Calculated properties

## chalcopyrite AgGaSe2 (I-42d)
HSE06 results
calculated Eg (direct): 1.419 eV
directionally averaged hole effective mass (harmonic mean): 0.309 m_0
measured: band gap = 1.8 eV (powder, optical band gap)

## tetragonal AlGaSSe2 (P43)
HSE06 results
energy relative to the Pmm2 ordering: 1.499 meV atom⁻¹

## monoclinic Hf2TaW6 (C2/m)
HSE06 results
calculated band gap: 0.00 eV

## monoclinic Mg2PbZnTe4 (Pm), +0.5% uniaxial deformation along [100]
PBEsol results
median optical transition energy: 3.727 eV
strain energy per atom: 0.075 meV atom⁻¹
uniaxial stress (tension positive): 0.157 GPa

## hexagonal silicon pyrophosphate (SiP2O7) (P63/m), +2% equibiaxial strain in (0001), other strain components zero
revTPSS results
calculated Eg (direct): 5.957 eV

## monoclinic FeCoPdNi (P2/m), biaxial ε∥ = +1%, (001) plane
AM05 results
net magnetization: 1.37 μ_B/atom
measured: unstrained Fe0.25Co0.25Ni0.25Pd0.25 (alloy, Fm-3m): saturation moment per atom = 1.478 μB (magnetization isotherm at 50 K)

## tetragonal La2Ir4GaSn3 (P-4m2)
r²SCAN results
DOS within ~0.2 eV of EF: 0.636 states/eV per atom

## orthorhombic Pt4NiAl2Ru3 (Amm2), with the lattice vectors of Pt4NiAl2Co3
PBEsol results
DOS within ~0.2 eV of EF: 0.981 states/eV per atom

## Cu2Cd2PSb (R3m)
PET-OMat-S (machine-learned potential) results
remark: without LO-TO splitting
highest Γ-point phonon frequency: 251 cm-1

## trigonal V6O (P-31m)
r²SCAN results
DOS within ~0.2 eV of EF: 1.352 states/eV per atom

## trigonal TaNbRu4 (P-3m1)
r²SCAN results
ΔEf: -0.13 eV atom⁻¹

## trigonal PdRu (P-3m1)
HSEsol results
DOS within ~0.2 eV of EF: 0.918 states/eV per atom

## tetragonal MgTl2HfTe4 (P4/nbm)
PBEsol results
energy relative to the I-42m ordering: 2.497 meV atom⁻¹

## tetragonal TaMo8 (I4/mmm), biaxial ε∥ = +1%, (100) plane
optPBE-vdW results
cell volume per atom: 16.4 Å³ per atom

## tetragonal CrSn2O6 (P42/mnm), under uniaxial strain of -2.4% in the [110] direction, other dimensions fixed
PBEsol results
reflectance (589 nm): 19.87 %
index of refraction n for 589 nm light: 2.506
absorption index k at 589 nm: 0.467
index of refraction n for 193 nm light: 1.902
absorption index k at 193 nm: 1.252

## monoclinic NaP3O8 (C2/m)
SCAN+rVV10 results
cell volume per atom: 10.5 Å³ per atom

## BaLuCuFeO5 (P4mm), -0.75% uniaxial strain along [110]
r²SCAN results
remark: not the ground state
DOS within ~0.2 eV of EF: 0.110 states/eV per atom
electron spin polarization in an energy window around EF: 32.42 %
maximum site-projected spin moment: 3.995 μ_B
strain energy per atom: 0.721 meV atom⁻¹
uniaxial stress (tension positive): -2.201 GPa

## monoclinic Nb4S6TeSe (Pm)
PET-MAD-S 1.6 (machine-learned potential) results
remark: doubtful: it includes the strain energy of another functional's geometry
ΔEf: -1.10 eV atom⁻¹

## chalcopyrite zinc silicon phosphide, -2.4% equibiaxial strain in (110), other strain components zero
GLLB-SC results
electron effective mass: 0.36 m_0
measured: unstrained ZnSiP2 (I-42d): electron mass = 0.4 m_e (single crystal)

## Ti2RhNiAg2Al2 (Fmm2)
rev-vdW-DF2 results
remark: doubtful: it includes the strain energy of another functional's geometry
ΔEf: -0.33 eV atom⁻¹

## triclinic C6H11NO2 (P-1), +1.5% uniaxial deformation along [010]
r²SCAN+D3(BJ) results
remark: doubtful: a label or description may not fit the structure that was computed
electron effective mass: 2.39 m_0

## delta2-molybdenum mononitride
PET-MAD-S 1.6 (machine-learned potential) results
cell volume per atom: 10.0 Å³ per atom
measured: MoN (P63mc): volume = 10.01 Å³/atom (diffraction)

## SnPb3S2SeTe (I4mm)
HSE06 results
calculated band gap: 0.16 eV

## trigonal Zr2PdMn3Al2 (P3m1), biaxial ε∥ = +1.6%, (10-10) plane
PBEsol+DMFT results
long-time d-shell moment in the paramagnet (maximum over sites): 2.914 μ_B
largest instantaneous d-electron local moment: 3.217 μ_B